Computed values

Ca(VO)2(PO4)2 (Fdd2) (element: V) was studied in PBEsol+U+V, where its mean Hubbard parameter U from linear-response calculations equals 6.54 eV, its mean extended Hubbard parameter V for metal–ligand pairs (linear response) equals 1.33 eV and its d-projected weight at the valence-band maximum (VBM) within PBEsol+U+V equals 6 %.
Within r2SCAN+rVV10, the (105) facet of orthorhombic Sc₃SbTe₂ (Immm, #71) is found to have a γ_surf of 0.70 J m-2.
Within r2SCAN+U+rVV10, orthorhombic NiSeO₄ (Cmcm, #63) is found to have a shear modulus of 51 GPa and a Young's modulus of elasticity of 129 GPa.
The (001) facet of tetragonal TbTa₂Os₂ intermetallic (I4/mmm, #139) was studied in PBEsol, where its workfunction equals 3.50 eV.
orthorhombic Sr₂CaRh intermetallic (Pnma, #62) was studied in r2SCAN, where its theoretical density equals 3.83 g/cm3, its decomposition energy ΔEd (compound minus competing phases) equals 24 meV atom⁻¹, its cohesion energy equals 2.99 eV per atom and its electronic DOS g(EF) equals 0.54 per eV per atom.
Within r2SCAN, spinel Lu₂CdSe₄ is found to have a shear modulus of 21 GPa and a Young's modulus of elasticity of 57 GPa.
WMo3 (Fm-3m) was studied in r2SCAN, where its shear modulus equals 137 GPa and its Young's modulus of elasticity equals 354 GPa.
monoclinic Bi₂AsS₂ (C2/m, #12) was studied in rev-vdW-DF2, where its ΔHf equals -0.27 eV per atom.
Within RPBE, the (112) facet of tetragonal Pd₃Zn intermetallic (I4/mmm, #139) is found to have a RPBE-calculated carbon adsorption energy ΔE_C* of 2.442 eV, an energy of adsorption of CH₃ (GGA-RPBE) of 1.00 eV and an E_ads(C) − E_ads(CH₃) (RPBE) of 1.44 eV.
cubic Ag₃TaSe₄ (silver tantalum selenide) (P4̄3m, #215) was studied in r2SCAN, where its theoretical density equals 5.63 g/cm3, its decomposition energy ΔEd (compound minus competing phases) equals -44 meV atom⁻¹ and its cohesion energy equals 3.83 eV per atom.
tetragonal Ba₂MnZn₂As₂O₂ (I4/mmm, #139) was studied in r2SCAN, where its ΔHf equals -1.55 eV per atom.
triclinic IrTe₇Se₃₂ (P1, #1) was studied in HSE06, where its calculated Eg equals 0.43 eV.
hexagonal Cu₂ZrSn intermetallic (P6₃/mmc, #194) was studied in PBEsol, where its magnetic moment per atom equals 0.00 μB/atom.
orthorhombic Y₂MoO₅ (yttrium molybdenum oxide) (Pnma, #62) was studied in HSE06, where its magnetic moment per atom equals 0.00 μB/atom.
hexagonal Ba₈Zn₇Pt(CO₃)₈F₁₆ (P6̄, #174) (treated as non-magnetic) was studied in r2SCAN, where its atomic volume equals 12.6 Å^3/atom.
Within r2SCAN, the (01-15) surface of Fe2Co2Al (R-3m) is found to have a r²SCAN ΔE_ads(O) of -0.876 eV.
Within r2SCAN+D4, CdI2-type HfSe₂ is found to have a calculated Eg of 0.85 eV. Experiment gives HfSe2 (P-3m1) a band gap of 1.24 eV (300 K, transmittance and thermoreflectance).
Within the study of adsorption in BEEF-vdW (on RPBE's structures), the (100) surface of CsAu4Bi12 (Im-3) is found to have a standard deviation of the hydrogen adsorption energy over the BEEF-vdW ensemble of 0.09 eV, a BEEF-vdW ensemble standard deviation of the CO adsorption energy of 0.13 eV and a Bayesian error estimate (BEEF-vdW) for the difference in hydrogen and CO adsorption energies of 0.12 eV.
cubic ScNi₄Sn intermetallic (F4̄3m, #216) was studied in r2SCAN, where its r²SCAN ΔE_ads(O) equals -0.81 eV, its r²SCAN ΔE_ads(C) equals 1.86 eV and its carbon adsorption energy minus oxygen adsorption energy with the r2SCAN meta-GGA functional equals 2.67 eV.
orthorhombic PbZn₂GeN₄ (Pmn2₁, #31) was studied in r2SCAN, where its shear modulus equals 76 GPa and its Young's modulus of elasticity equals 195 GPa.
monoclinic Li₂Ga₂TeSe₃ (C2, #5) was studied in G0W0 with spin-orbit coupling, where its calculated Eg equals 3.36 eV.
tetragonal Zr₅CrSb₂ (zirconium chromium antimonide) (I4/mcm, #140) was studied in PBEsol, where its theoretical density equals 7.54 g/cm3, its decomposition energy ΔEd (compound minus competing phases) equals 30 meV atom⁻¹ and its electronic DOS g(EF) equals 0.85 per eV per atom.
tetragonal HgZn₄TeSe₄ (I4̄m2, #119) was studied in r2SCAN+rVV10, where its theoretical density equals 6.08 g/cm3, its decomposition energy ΔEd (compound minus competing phases) equals 64 meV atom⁻¹ and its cohesion energy equals 2.71 eV per atom.
tetragonal ordered HgTe₀.₈S₀.₂ (I4̄, #82) was studied in r2SCAN+rVV10, where its theoretical density equals 7.85 g/cm3, its decomposition energy ΔEd (compound minus competing phases) equals 17 meV atom⁻¹, its cohesion energy equals 1.84 eV per atom and its electronic DOS g(EF) equals 0.00 per eV per atom.
HfTa5N6 (P-62m) was studied in r2SCAN, where its calculated Eg equals 0.00 eV.
monoclinic Sc₅AsTe₅ (C2/m, #12) was studied in r2SCAN, where its bulk elastic modulus equals 59 GPa.
Be2GeSiP4 (I-4) was studied in DD-r2SCANH with spin-orbit coupling, where its DD-r²SCANH direct–fundamental gap difference Eg,dir − Eg equals 0.43 eV.
Within r2SCAN+rVV10, hexagonal TaCr₂ intermetallic (P6₃/mmc, #194) is found to have a theoretical density of 11.62 g/cm3, a decomposition energy ΔEd (compound minus competing phases) of 57 meV atom⁻¹, a cohesion energy of 5.22 eV per atom and an electronic DOS g(EF) of 0.76 per eV per atom. Experimentally, it has a density of 11.2 g/cm³ (C14).
Ca replacing Al in monoclinic ordered Ga₀.₇₅Al₀.₂₅N (Pm, #6) was studied in the study of a defect (r2SCAN, against HSE06's band edges, with one trapped carrier's self-interaction removed), where its E_form (mid-gap Fermi level, growth conditions favoring the defect) equals 2.29 eV.
monoclinic Bi₈In₄TaNb₃O₂₈ (P2/m, #10) was studied in HSE06, where its ΔHf equals -1.75 eV per atom.
hexagonal Al₅C₃N (P6₃mc, #186) was studied in r2SCAN+rVV10, where its bulk elastic modulus equals 177 GPa.
monoclinic Ag₂CdGeSe₃S (Cm, #8) was studied in HSE06+D3, where its magnetic moment per atom equals 0.00 μB/atom.